First-principles data

| Formula | Space group | Case | Method | Volume [Å³/atom] | observed |
|---|---|---|---|---|---|
| RuTa3 | P4/mmm | - | DFT (LDA) | 16.1 | - |
| periclase (MgO) | - | +1.5% uniaxial strain along [111] | optPBE-vdW | 9.7 | unstrained MgO (Fm-3m): volume 9.33 Å³/atom (298 K, diffraction) |
| Ag2PdY3 | P4/mmm | at 0.5 GPa | rev-vdW-DF2 | 22.5 | - |
| AgS2Sc | P-421m | - | PET-OMAD-S (machine-learned potential) | 18.4 | - |
| CoSiTa4 | I422 | -1.6% uniaxial strain along [110] | SG4 | 15.4 | - |
| CdMgO2 | R-3m | -1% biaxial strain in the (0001) plane | DFT-r2SCAN | 11.1 | - |
| Cu3Sc2Zn | P-3m1 | - | PET-OMat-S (machine-learned potential) | 15.7 | - |
| BrI2InSn | Cm | - | DFT-PBEsol | 37.9 | - |
| AuH2K | Immm | - | DFT-r2SCAN | 18.8 | - |
| RuV7 | Im-3m | - | DFT (LDA) | 12.5 | - |
| HfTe | P-6m2 | - | TM | 22.6 | - |
| MoNV | P4/nmm | - | DFT-r2SCAN | 11.0 | - |
| CaZn7O8 | P3m1 | +1.5% biaxial strain in the (10-10) plane | DFT-PBEsol | 12.5 | - |
| ZnSe | R3m | -1% biaxial strain in the (0001) plane | DFT-r2SCAN | 22.4 | unstrained ZnSe (F-43m): volume 22.76 Å³/atom (diffraction) |
| Ba2O6TaTl | Fm-3m | - | DFT-HSE06 | 14.9 | - |
| CsKSe | P4/nmm | - | DFT-HSE06 | 40.5 | - |
| B8 BaO | - | - | rigid-ion Morse (force field) | 20.9 | - |
| Br2I4Rb2Th | C2/m | - | DFT-PBEsol | 42.6 | - |
| InAlPAs | P3m1 | - | DFT (LDA) | 23.6 | - |
| F8MgNbO2V | Cm | +3.6% uniaxial strain along [100] | HSE06+D3(BJ) | 15.0 | - |
| Sr2AlTaO6 | P4/mmm | - | HISS | 11.9 | - |
| Na3Se4Ta | I-42m | - | PET-MAD-S 1.6+D3(BJ) (machine-learned potential) | 30.9 | - |
| As4Nb3Ta | C2 | - | DFT-PBEsol | 17.1 | - |
| PtZn3 | P4/mmm | - | TPSS | 14.2 | - |
| BaCuSiGe2 | I4mm | - | DFT-r2SCAN | 20.4 | - |
| Al5As2P3 | R3m | - | GFN1-xTB (tight binding) | 21.5 | - |
| BrSSb | C2/m | at 8 GPa | r²SCAN+rVV10 | 22.5 | BrSSb (Pnma) at ambient pressure: volume 26.75 Å³/atom (diffraction) |
| CdHg4SSe4 | Imm2 | - | DFT-PBEsol | 28.0 | - |
| AgAlZr2 | Pmmm | - | MS-B86bl | 19.5 | - |
| InLa2OSc | P4/mmm | - | optB88-vdW | 23.6 | - |
| AcF6Ga | R-3m | at 16 GPa | DFT-PBEsol | 11.3 | - |
| AgBrHI | Pm | - | DFT-PBEsol | 26.5 | - |